Calculated properties

Within HSEsol, Zn2Te3O8 in C2/c is found to have a formation enthalpy of -1.2 eV/atom. Experimentally, Zn2Te3O8 (C2/c) has a formation enthalpy of -1722 kJ/mol, or -1.373 eV/atom (powder, 298.15 K, acid-solution calorimetry in 5 N HCl). Cs₂MgSn₃Se₈ in P2₁2₁2₁, No. 19 was studied in vdW-DF-cx, where its formation enthalpy equals -0.7 eV/atom. chalcopyrite CGSe was studied in DFT-PBEsol, where its formation enthalpy equals -0.5 eV/atom. When CuGaSe2 (I-42d) is measured, the formation enthalpy is -316.6 kJ/mol. Na₂Ti₂Sb₂O in I4/mmm, No. 139 was studied in vdW-DF3-opt2, where its formation enthalpy equals -1.2 eV/atom. Within RPBE, B2 thallium monochloride is found to have a formation enthalpy of -1.0 eV/atom. Measurements on TlCl (Pm-3m) find a formation enthalpy of -204 kJ/mol (cubic, 298 K). Within DFT-HSE06, Heusler alloy Ru₂TiGe is found to have a formation enthalpy of -1.0 eV/atom. Within HSE06+D3, diiridium trisulfide in Pbcn, No. 60 is found to have a formation enthalpy of -0.6 eV/atom. In the lab, it shows a formation enthalpy of -234 kJ/mol. europous oxide in Fm3̄m, No. 225 was studied in DFT-PBEsol, where its formation enthalpy equals -2.9 eV/atom. When it is measured, the formation enthalpy is -592 kJ/mol (298 K). perite PbBiO₂Cl was studied in B3LYP, where its formation enthalpy equals -1.3 eV/atom. Within HSE06, corrected for spin-orbit coupling, PbFCl-type bismuth(III) oxybromide is found to have a formation enthalpy of -0.9 eV/atom. When it is measured, the formation enthalpy is -297 kJ/mol, or -1.03 eV/atom. Pr2Te4O11 in C2/c was studied in DFT-r2SCAN, where its formation enthalpy equals -1.9 eV/atom. Within DFT-r2SCAN, Cr2O3 in R-3c is found to have a formation enthalpy of -2.4 eV/atom. Experiment gives it a formation enthalpy of -1134.7 kJ/mol (eskolaite, 298 K). Within HSEsol, C14 Laves phase NbFe₂ is found to have a formation enthalpy of 0.0 eV/atom. Experiment gives NbFe2 (P63/mmc) a formation enthalpy of -11.1 kcal/mol (298 K). Within vdW-DF2, yttrium hypocarbide electride in R3̄m, No. 166 is found to have a formation enthalpy of -0.3 eV/atom. GdNi in Cmcm, No. 63 was studied in B3LYP, where its formation enthalpy equals -0.5 eV/atom. In the lab, it shows a formation enthalpy of -60.6 kJ/mol (powder, direct synthesis calorimetry). Within BEEF-vdW, CdSb-type zinc monoantimonide is found to have a formation enthalpy of 0.0 eV/atom. Experimentally, ZnSb (Pbca) has a formation enthalpy of -15.8 kJ/mol, or -0.08188 eV/atom (298 K, drop solution calorimetry in liquid tin). Ba₂ZnV₂O₈ in P2₁/c, No. 14 was studied in DFT-PBE, where its formation enthalpy equals -2.6 eV/atom. BaY2CuO5 in Pnma was studied in PBE+D3, where its formation enthalpy equals -2.8 eV/atom. In the lab, BaY2CuO5 (Pnma) shows a formation enthalpy of -2660 kJ/mol (orthorhombic Pnma, 298 K, dissolution calorimetry). KSi₂P₃ in C2/c, No. 15 was studied in DFT-HSE06, where its formation enthalpy equals -0.4 eV/atom. NbIr in P4/mmm was studied in PBE+D3, where its formation enthalpy equals -0.5 eV/atom. Within rev-vdW-DF2, dinickel orthosilicate spinel is found to have a formation enthalpy of -1.6 eV/atom. Experimentally, it has a formation enthalpy of -1390 kJ/mol (powder, 298.15 K). Within B3LYP, chalcopyrite ZnSnAs2 in I-42d is found to have a formation enthalpy of -0.3 eV/atom. When it is measured, the formation enthalpy is -58.6 kJ/mol. Heusler Ni2TiGa in Fm-3m was studied in vdW-DF-cx, where its formation enthalpy equals -0.6 eV/atom. In the lab, it shows a formation enthalpy of -170 kJ/mol (give or take 0.023, by high-temperature direct reaction calorimetry). Within vdW-DF2, CsSc(SeO3)2 in Pnma is found to have a formation enthalpy of -1.9 eV/atom. trinickel disulphide in R32, No. 155 was studied in BEEF-vdW, with its ensemble's spread, where its formation enthalpy equals -0.3 eV/atom. Measurements on Ni3S2 (R32) find a formation enthalpy of -216.3 kJ/mol (hexagonal, 298 K). RbTbSe₂ in R3̄m, No. 166 was studied in DFT-HSE06, where its formation enthalpy equals -1.9 eV/atom. Within DFT-PBE, K₂CuNbS₄ in Fddd, No. 70 is found to have a formation enthalpy of -1.1 eV/atom. Ba₅(BO₃)₃F in Pnma, No. 62 was studied in RPBE, where its formation enthalpy equals -2.8 eV/atom. Within PBE+D3, Hg₃Se₂Br₂ in C2/m, No. 12 is found to have a formation enthalpy of -0.3 eV/atom. Within r²SCAN0, Tl₃AsS₄ fangite is found to have a formation enthalpy of -0.4 eV/atom. Within r²SCAN+D4, monoclinic molybdenum(IV) oxide in P2₁/c, No. 14 is found to have a formation enthalpy of -2.2 eV/atom. As measured, it has a formation enthalpy of -139.5 kcal/mol (298 K). zinc selenite in Pbca, No. 61 was studied in SCAN, where its formation enthalpy equals -1.2 eV/atom. Experimentally, ZnSeO3 (β) has a formation enthalpy of -652.7 kJ/mol, or -1.353 eV/atom (298 K, approximate, derived from dissolution enthalpy, acid solution calorimetry).